Simulation summary

| crystal | space group | system | functional | remark | result | lab value |
|---|---|---|---|---|---|---|
| Fe$_{3}$MnCo$_{2}$ | Cmmm | - | PBEsol | doubtful; without LO-TO splitting | highest Γ-point phonon frequency 279 cm-1 | - |
| CoTe2 | P-3m1 | - | rMS-RPBEl | doubtful | mean carrier speed at the Fermi energy 6.551 10⁵ m/s | - |
| Ca$_{3}$Pd$_{6}$Sn$_{2}$Pb | C2/m | - | LDA | doubtful: it includes the strain energy of another functional's geometry | alloy formation enthalpy from the R$\bar{3}$m parent compounds CaPd$_{2}$Sn and CaPd$_{2}$Pb 10.78 meV/atom | - |
| ZrSnTe$_{4}$ | I$\bar{4}$ | using the TiSnTe$_{4}$ cell parameters | LMBJ | - | computed minimum vertical band gap 0.870 eV | - |
| Ba$_{3}$PbTa$_{2}$O$_{9}$ | P$\bar{3}$m1 | - | PBEsol | without LO-TO splitting | highest Γ-point phonon frequency 807 cm-1 | - |
| Ta$_{4}$Pd$_{5}$Au | Cmmm | - | HSE06 | - | volume 16.1 Å³/atom | - |
| BaLaNO | R3m | +0.5% biaxial strain parallel to (10$\bar{1}$0) | MACE-MPA-0 (machine-learned potential) | - | wavenumber of the lowest-lying optical phonon at the Brillouin zone centre (negative if imaginary) 48.55 cm-1 | - |
| Cu2CrScO4 | C2/m | - | r2SCAN | - | transverse wave speed c$_{T}$ in a polycrystalline solid 3.281 km s⁻¹; elastic Debye temperature θ$_{D}$ 482.2 K | - |
| W$_{2}$Ru$_{3}$Pt$_{3}$ | P$\bar{6}$m2 | - | PET-OMat-S (machine-learned potential) | - | incompressibility 291 GPa | - |
| Mg$_{2}$Ga$_{2}$S$_{2}$Se$_{3}$ | P$\bar{3}$m1 | - | PET-OMat-S+D3(BJ) (machine-learned potential) | without LO-TO splitting | highest Γ-point phonon frequency 446 cm-1 | - |
| ScAgO2 | P63/mmc | at 4 GPa | r2SCAN | - | volume 13.5 Å³/atom | - |
| LaYO$_{4}$ | P1 | +3% biaxial strain parallel to (010) | PBEsol0 | - | computed minimum vertical band gap 5.509 eV; strain energy 14.45 meV/atom; average of the two in-plane principal stresses (tension taken as positive) 5.354 GPa | - |
| Ba2SrCa3As6 | R32 | - | PBEsol | - | incompressibility 44 GPa | - |
| AlBN2 | Pmc21 | +0.5% biaxial strain in the (001) plane | PBEsol on HSE06 bands + spin-orbit coupling | - | directionally averaged electron mobility at 300 K 93.25 cm² V⁻¹ s⁻¹; electron mobility (strain-plane average, 300 K) 123.9 cm² V⁻¹ s⁻¹; electron mobility μ$_{⊥}$ (perpendicular to the strained plane, T = 300 K) 31.90 cm² V⁻¹ s⁻¹; directionally averaged hole mobility at 300 K 51.34 cm² V⁻¹ s⁻¹; average μ$_{h}$ in the strain plane at 300 K 65.84 cm² V⁻¹ s⁻¹; hole mobility μ$_{h}$ normal to the plane of strain at 300 K 22.35 cm² V⁻¹ s⁻¹ | - |
| VO$_{2}$F | Imma | using the TaO$_{2}$F cell parameters | HSE06 | - | avg. NN distance r$_{NN}$ 1.937 angstrom; ⟨d⟩ from the V site to its 6 NNs 1.973 angstrom | - |
| Cs$_{2}$LiSb | F$\bar{4}$3m | - | HSE06 | - | volume 38.9 Å³/atom | - |
| LaCo$_{4}$Al$_{3}$ | R$\bar{3}$m | - | LDA | - | volume 13.7 Å³/atom | - |
| 1T-VS2 | P-3m1 | - | LDA | without LO-TO splitting | highest Γ-point phonon frequency 448 cm-1 | highest zone-centre phonon 390 cm⁻¹ (powder, 5 K, far-infrared absorption in a CsI pellet) |
| Pt2Se3Te | P3m1 | at 1 GPa | r²SCAN+D3(BJ) | - | wavenumber of the lowest-lying optical phonon at the Brillouin zone centre (negative if imaginary) 39.01 cm-1 | - |
| Te | Pm-3m | at 4.5 GPa | AM05 | - | computed band gap E$_{g}$ 0.00 eV | Te (helical chains) at ambient pressure: band gap 0.33 eV |
| VTiCN | R3m | P = 7.5 GPa | PBEsol | - | DOS within ~0.2 eV of E$_{F}$ 0.395 states/eV per atom; mean carrier speed at the Fermi energy 4.544 10⁵ m/s | - |
| SrCaNBr | R$\bar{3}$m | - | PBEsol | - | computed minimum vertical band gap 2.059 eV | - |
| VSeTe | P3m1 | - | MS2 | - | DOS within ~0.2 eV of E$_{F}$ 0.501 states/eV per atom; mean carrier speed at the Fermi energy 2.790 10⁵ m/s; spin polarization ratio near the Fermi energy 68.95 %; maximum site-projected spin moment 1.506 μB | - |
| MgNbRh$_{2}$ | P4/mmm | - | r2SCAN | - | volume 15.4 Å³/atom | - |